Computed values

Q: What does r2SCAN give for InN [F-43m] (remark: without LO-TO splitting)?
A: The top optical phonon is 459 cm⁻¹.
As measured, InN (F-43m) has a highest zone-centre phonon of 457 cm⁻¹ (film, Raman scattering).

Q: What does HSE06 give for BaRh2Sn [R-3m] (remark: without LO-TO splitting)?
A: The top optical phonon is 206 cm⁻¹.

Q: What does BEEF-vdW give for GaInAsSb [P3m1] (remark: without LO-TO splitting)?
A: The top optical phonon is 237 cm⁻¹.

Q: What does r2SCAN give for MgCu2SiS4 [Pmn2_1] (remark: without LO-TO splitting)?
A: The top optical phonon is 516 cm⁻¹.

Task: estimate the PET-OMat-S (machine-learned potential) result for HfTiCu4Al2 [P-6m2] (remark: without LO-TO splitting).
Answer: top optical phonon 333 cm⁻¹

Task: estimate the PBEsol result for In3Al2P4N [R3m] (remark: without LO-TO splitting).
Answer: top optical phonon 685 cm⁻¹

Task: estimate the LDA result for SrHOI [P6_3mc] (remark: without LO-TO splitting).
Answer: top optical phonon 3537 cm⁻¹

Task: estimate the PET-OMat-S (machine-learned potential) result for MgVO3 [Cmcm] (biaxially strained by +1.6% in the (100) plane, cell otherwise fixed) (remark: without LO-TO splitting).
Answer: top optical phonon 920 cm⁻¹

Q: What does PET-OMat-S (machine-learned potential) give for Ti4NiPd [Cmmm] (in the unit cell of Ti4PdAu) (remark: without LO-TO splitting)?
A: The top optical phonon is 267 cm⁻¹.

Q: What does PBEsol give for GaB2N2P [I-4m2] (biaxially strained by +2.4% in the (001) plane, cell otherwise fixed) (remark: without LO-TO splitting)?
A: The top optical phonon is 884 cm⁻¹.

Task: estimate the r2SCAN result for Hf2Cr3Mn [R-3m] (+3.6% uniaxial strain along [11-20], other dimensions held) (remark: without LO-TO splitting).
Answer: top optical phonon 325 cm⁻¹

Q: What does r²SCAN+D3(BJ) give for TaHfMoS6 [P3m1] (in the unit cell of TaTiMoS6) (remark: without LO-TO splitting)?
A: The top optical phonon is 451 cm⁻¹.

Task: estimate the PBEsol result for Mg2Cd4TeSSe4 [C2/m] (biaxially strained by -1.5% in the (001) plane) (remark: without LO-TO splitting).
Answer: top optical phonon 246 cm⁻¹

Task: estimate the SevenNet-l3i5 (machine-learned potential) result for TiZrInGa [P4mm] (remark: doubtful: it relaxed to a cell whose proportions differ from the given one's by over 8%; without LO-TO splitting).
Answer: top optical phonon 195 cm⁻¹

Q: What does PBEsol give for SrZnSi [I4_1md] (remark: without LO-TO splitting)?
A: The top optical phonon is 290 cm⁻¹.

Task: estimate the PBEsol result for La2Rh4CuNiB2 [I4/mmm] (remark: without LO-TO splitting).
Answer: top optical phonon 610 cm⁻¹